Simulation summary

* Ta3Ga2N [P4132]: r2SCAN formation energy -0.62 eV/atom
* Ti3Pd2AuBN2 [P-3m1]: r2SCAN D_calc 9.16 g/cc, energy relative to competing phases 97 meV/atom, cohesive energy 5.71 eV/atom, D(EF) 0.43 per eV per atom
* CsAg4Cd5 [P4/nmm]: r2SCAN+rVV10 weighted surface energy γ̄ (Wulff shape) 0.32 J/m^2, fractional area of the dominant set of symmetry-equivalent faces on the Wulff polyhedron 65 %, flatness of the Wulff construction 3.91, elongation of the equilibrium crystal shape 1, sphericity of the equilibrium crystal shape 0.69, formation energy of a 5 nm nanoparticle 0.069 eV/atom
* Al2(CN2)3(11-20) surface [R-3c, no. 167]: r2SCAN surface formation energy 0.65 J/m^2
* Hf3GeO8 [P-1, no. 2]: HSE06 calculated energy band gap 5.35 eV
* CaW4Ru45Os6 [P-6m2, no. 187]: r2SCAN magnetic moment 0.00 μ_B/atom
* Li3TlF6 [P2_1/c, no. 14]: r2SCAN+rVV10 D_calc 5.23 g/cc, energy relative to competing phases 67 meV/atom, cohesive energy 3.95 eV/atom
* Cu29Be3Ge4 [Cm, no. 8]: r2SCAN K0 153 GPa
* Pd6Cu3Al(010) surface [P2_1/m, no. 11]: RPBE RPBE adsorption energy of H -0.31 eV, RPBE adsorption energy of CO -1.47 eV, ΔE_H* − ΔE_CO* from RPBE 1.16 eV
* GaS [R3m, no. 160]: r2SCAN atomic volume 22.6 A^3/atom [measured: GaS (P63/mmc): volume = 21.57 Å³/atom (diffraction)]
* KNa3Ga4Te8 [P2_1, no. 4]: r2SCAN+rVV10 shear modulus 11 GPa, Young's modulus 27 GPa
* PtSn4 [Ccce, no. 68]: r2SCAN magnetic moment 0.00 μ_B/atom
* VW4(103) surface [I4/mmm, no. 139]: r2SCAN surface formation energy 3.77 J/m^2
* Pb2MgCdTe2O12 [P-3, no. 147]: r2SCAN+rVV10 atomic volume 12.6 A^3/atom
* BaTb2O4 [C2/m, no. 12], no spin: r2SCAN atomic volume 16.0 A^3/atom
* Ag2Hg2SiSe3S2 [P2_1, no. 4]: r2SCAN magnetic moment 0.00 μ_B/atom
* K2TlBiSe3 [P213], (111) surface: r2SCAN+rVV10 surface formation energy 0.33 J/m^2
* Rb3LuF6 [Ia-3, no. 206]: r2SCAN+rVV10 formation energy -3.53 eV/atom
* Lu3V8SiO24 [P1, no. 1]: HSE06 maximum local magnetic moment 0.74 μB, magnetisation μ0M 0.00 T, FM stabilisation energy against the most favourable competing order -3 meV per magnetic atom
* U3Rh4P4(121) surface [Immm, no. 71]: r2SCAN work function 3.78 eV
* BaZn3(NH2)3ClF4 [P1, no. 1]: derived from HSE06, and from the study of self-trapping (r2SCAN, with the carrier's self-interaction removed), with any spin-orbit correction calculated band gap (including any spin-orbit correction) minus the self-trapped hole level depth 3.08 eV
* Zr2WOs3(11-23) surface [R-3m, no. 166]: r2SCAN surface formation energy 2.73 J/m^2
* Rb13K4CuC18O18N18(111) surface [C2, no. 5]: r2SCAN surface formation energy 0.24 J/m^2
* Zn4Ga3Al5O16 [P1]: HSE06 atomic volume 9.8 A^3/atom